First-principles data

We ran DFT-PBEsol on rutile OsO₂ and found that its magnetization M is 0.0 μ_B/atom. We ran LAK on β-Ga2Se3 (Cc) and found that its average volume per atom is 26 Å³/atom. In experiments on Ga2Se3 (Cc), the volume is 24.56 Å³/atom (diffraction). When InBr (Cmcm) is calculated with BEEF-vdW, the calculated lowest direct bandgap is 1.87 eV. Experiment gives it a smallest direct gap of 2.33 eV (2 K, polarised reflection). We ran revTPSS on ZnCr2O4 (Fd-3m) and found that its average volume per atom is 10 Å³/atom. As measured, it has a volume of 10.32 Å³/atom (298 K, diffraction). We ran PBE0 on rocksalt NdN and found that its heat of formation is -1.5 eV per atom. Measurements on it find a formation enthalpy of -73 kcal/mol (NaCl type). When spinel ZnCr₂S₄ is calculated with rev-vdW-DF2, the compression modulus is 91 GPa. When it is measured, the bulk modulus is 96 GPa (300 K, synchrotron powder XRD in a diamond anvil cell with helium). We ran r2SCAN+D3 on L21 Ni₂HfAl and found that its heat of formation is -0.6 eV per atom. In experiments on Ni2HfAl (Fm-3m), the formation enthalpy is -0.6032 eV/atom (high-temperature direct synthesis calorimetry). We ran revPBE on XA-type Fe₂CoSi and found that its heat of formation is -0.3 eV per atom. When trigonal Ni₃₁Si₁₂ (#150) is calculated with vdW-DF-cx, the average volume per atom is 11 Å³/atom. In the lab, Ni31Si12 (P321) shows a volume of 11.01 Å³/atom (diffraction). When orthorhombic BiCu₃S₃ (#19) is calculated with optB88-vdW, the heat of formation is -0.3 eV per atom. Experimentally, it has a formation enthalpy of -209.9 kJ/mol (powder, 298 K, EMF with solid electrolyte). When orthorhombic CsYCdSe₃ (#63) is calculated with RPBE, the calculated electronic band gap is 2.2 eV. Experiment gives it an optical gap of 2.54 eV (for light along the 11.1 Å axis, at an unstated temperature, by optical absorption, on a single crystal). We ran LAK on LaRu4P12 (Im-3) and found that its aggregate shear modulus is 106 GPa, its isotropic modulus of elasticity E is 258 GPa, its isotropic Poisson ratio ν is 0.223, its single-crystal elastic constant C11 is 286 GPa, its single-crystal elastic constant C12 is 90.3 GPa and its single-crystal elastic constant C13 is 90.3 GPa.